## Ruddlesden-Popper distrontium titanate in I4/mmm, Ba_Sr center, 1-in-10 replacement
MN15 results
theoretical largest E_g near the Fermi energy: 5.299 eV
theoretical gap between the highest occupied and lowest unoccupied levels: 5.299 eV
expt.: undoped Sr2TiO4 (Ruddlesden-Popper n=1 layered perovskite, tetragonal, I4/mmm): band gap = 3.33 eV (powder, UV-Vis diffuse reflectance)

## Cu2CdSiS4 in Pmn21, Te substituting for Si, 1 in 4
PBEsol results
theoretical largest E_g near the Fermi energy: 0.845 eV
theoretical gap between the highest occupied and lowest unoccupied levels: 0.845 eV
expt.: undoped Cu2CdSiS4 (orthorhombic, Pmn21): band gap = 2.45 eV

## Sn2Ca3O7 in Cmc21, S_O center (next to 2 Ca and 2 Sn), 1-in-14 replacement
HSE06 results
theoretical largest E_g near the Fermi energy: 3.503 eV
theoretical gap between the highest occupied and lowest unoccupied levels: 3.503 eV

## ordered Ge0.4Si0.6 in I41, Ga_Si center (next to 1 Ge and 3 Si), 1-in-24 replacement
SCAN+rVV10 results
theoretical largest E_g near the Fermi energy: 0.654 eV
theoretical gap between the highest occupied and lowest unoccupied levels: 0.000 eV

## PNF2 in Cmc21, As_P center, 1-in-8 replacement
LDA results
theoretical largest E_g near the Fermi energy: 4.530 eV
theoretical gap between the highest occupied and lowest unoccupied levels: 4.530 eV

## chalcopyrite magnesium silicon arsenide in I-42d, Au_Si center, 10% Au-doped
HSE06 results
remark: doubtful: the moment doesn't fit the electron count, so bands are partly filled on this k-mesh
theoretical largest E_g near the Fermi energy: 1.152 eV
theoretical gap between the highest occupied and lowest unoccupied levels: 0.000 eV
total spin moment per cell: 1.25 μB
highest spin magnetic moment among all atomic sites: 0.185 μB
expt.: undoped MgSiAs2 (I-42d): band gap = 1.83 eV

## Al5Ga2As7 in R3m
evGW0@PBEsol results
theoretical largest E_g near the Fermi energy: 1.639 eV
theoretical gap between the highest occupied and lowest unoccupied levels: 1.639 eV

## LaHS2 in P21/m
ωB97X results
theoretical largest E_g near the Fermi energy: 8.215 eV
theoretical gap between the highest occupied and lowest unoccupied levels: 8.215 eV

## AgCs4I3 in Cmmm, Se_I center (site 2 of 2), 1-in-12 replacement
r2SCAN results
theoretical largest E_g near the Fermi energy: 2.369 eV
theoretical gap between the highest occupied and lowest unoccupied levels: 0.000 eV

## Ag2BeSiSe4 in I-4, Co_Ag center (site 1 of 2), 1-in-10 replacement
DD-r2SCANH results
theoretical largest E_g near the Fermi energy: 1.077 eV
theoretical gap between the highest occupied and lowest unoccupied levels: 0.984 eV
total spin moment per cell: 2 μB
highest spin magnetic moment among all atomic sites: 1.943 μB

## layered lithium niobite, Zn_Li center, 1-in-8 replacement
LDA (VWN) results
theoretical largest E_g near the Fermi energy: 1.250 eV
theoretical gap between the highest occupied and lowest unoccupied levels: 0.000 eV

## Al8NP7 in P-4m2
DD-RSH-CAM results
theoretical largest E_g near the Fermi energy: 1.742 eV
theoretical gap between the highest occupied and lowest unoccupied levels: 1.742 eV

## ScAs3S6 in P21/m, O_S center (site 2 of 6), 1-in-24 replacement
BEEF-vdW results
theoretical largest E_g near the Fermi energy: 0.735 eV
theoretical gap between the highest occupied and lowest unoccupied levels: 0.735 eV

## CdPb2Se3 in P-3m1, neutral Pb_Cd center, calculated in a cell of 24 atoms
HSE06 results
theoretical largest E_g near the Fermi energy: 0.599 eV
theoretical gap between the highest occupied and lowest unoccupied levels: 0.599 eV

## barium titanium oxide (BaTiO3) in Pm, Ge_O center (next to 1 Ti), 1-in-18 replacement
HSE06 results
theoretical largest E_g near the Fermi energy: 1.690 eV
theoretical gap between the highest occupied and lowest unoccupied levels: 1.356 eV
expt.: undoped BaTiO3 (tetragonal, P4mm): band gap = 3.2 eV

## SnPb3Te4 in Cmmm, As_Te center (next to 4 Pb and 2 Sn), 1-in-16 replacement
HSE06 results
theoretical largest E_g near the Fermi energy: 0.576 eV
theoretical gap between the highest occupied and lowest unoccupied levels: 0.000 eV

## TcK3C4N4O2 in P-1
HSE06 results
theoretical largest E_g near the Fermi energy: 3.896 eV
theoretical gap between the highest occupied and lowest unoccupied levels: 3.896 eV

## InScRb2Cl6 in R-3, neutral Cl_i center, calculated in a cell of 30 atoms
HSE06 results
theoretical largest E_g near the Fermi energy: 1.851 eV
theoretical gap between the highest occupied and lowest unoccupied levels: 1.260 eV
total spin moment per cell: 1 μB
highest spin magnetic moment among all atomic sites: 0.291 μB

## Cd7S6Se in P1, Zn_Cd center (site 4 of 7), 1-in-14 replacement
r2SCAN results
theoretical largest E_g near the Fermi energy: 1.420 eV
theoretical gap between the highest occupied and lowest unoccupied levels: 1.420 eV

## Al2Ru in I4/mmm, Be_Al center, 1-in-18 replacement
HSE06 results
theoretical largest E_g near the Fermi energy: 0.393 eV
theoretical gap between the highest occupied and lowest unoccupied levels: 0.000 eV
expt.: undoped Al2Ru (Fddd): band gap = 0.3 eV (polycrystal, 95% dense, Arrhenius fit of resistivity above 500 K)

## Cd6SSe2Te3 in Cm
HSE06 results
theoretical largest E_g near the Fermi energy: 1.188 eV
theoretical gap between the highest occupied and lowest unoccupied levels: 1.188 eV

## 3R-silver indium oxide, Sb_In center, 7.69% Sb-doped
HSE06 results
theoretical largest E_g near the Fermi energy: 1.022 eV
expt.: undoped AgInO2 (R-3m): band gap = 2.0 eV

## GaCr3Mn2S8 in R-3m, Fe_Mn center, 1-in-4 replacement
r2SCAN+rVV10 results
theoretical largest E_g near the Fermi energy: 0.300 eV
theoretical gap between the highest occupied and lowest unoccupied levels: 0.000 eV

## cubic hafnium vanadate in Pa-3, Zr_Hf center, 1-in-4 replacement
DD-RSH-CAM results
theoretical largest E_g near the Fermi energy: 5.837 eV
theoretical gap between the highest occupied and lowest unoccupied levels: 5.837 eV